Computed values

DFT-PBEsol run on tetragonal barium molybdate, (001) biaxial strain, ε = -1.5% finished: static permittivity = 10 [measured: unstrained BaMoO4 (I41/a): static permittivity = 8.6 (polycrystal, microwave dielectric measurement)]
rVV10 run on monoclinic C2SbO3 (C2/m, no. 12) (remark: doubtful: it relaxed to a cell whose proportions differ from the given one's by over 8%) finished: hole mass (harmonic mean over directions) = 0.652 m_e, shear modulus (Hill average) = 21.10 GPa, Young's modulus (Hill average) = 54.26 GPa, highest zone-centre vibration of the computed cell = 1737 cm⁻¹, Poisson's ratio (Hill average) = 0.286
DD-RSH-CAM run on monoclinic Ta2YLaO8 (P2, no. 3), (001) biaxial strain, ε = -2.4% finished: theoretical smallest direct gap = 7.151 eV
DFT-HSE06 run on ScNbCo4 (F-43m), +2% biaxial strain in the (110) plane, other dimensions held finished: theoretical band gap = 0.0 eV
DFT-PBEsol run on tetragonal PdSr2 (I4/mcm, no. 140) finished: resistivity times mean free path, ρλ (in the basal plane) = 34.55 10⁻¹⁶ Ω m², resistivity times mean free path, ρλ (along c) = 22.39 10⁻¹⁶ Ω m², Poisson's ratio (Hill average) = 0.293, longitudinal speed of sound in a polycrystal = 3.191 km/s, transverse speed of sound in a polycrystal = 1.725 km/s, elastic Debye temperature = 180.6 K
DFT (LDA) run on wurtzite cadmium sulfide (P63mc, no. 186), under uniaxial strain of -2.25% in the [1-100] direction, other dimensions fixed finished: lowest optical phonon at the zone centre (negative if imaginary) = 35.52 cm⁻¹
AM05 run on orthorhombic ordered Hg0.6Zn0.4S (Imm2, no. 44) finished: theoretical band gap = 0.3 eV
DFT-PBEsol run on cubic GaLaMgCa (F-43m, no. 216) finished: density of states within about 0.2 eV of the Fermi level = 0.572 states/eV per atom, mean Fermi velocity = 3.511 10⁵ m/s, shear modulus (Hill average) = 26.28 GPa, Young's modulus (Hill average) = 64.83 GPa, elastic constant C11 = 60.73 GPa, elastic constant C12 = 30.40 GPa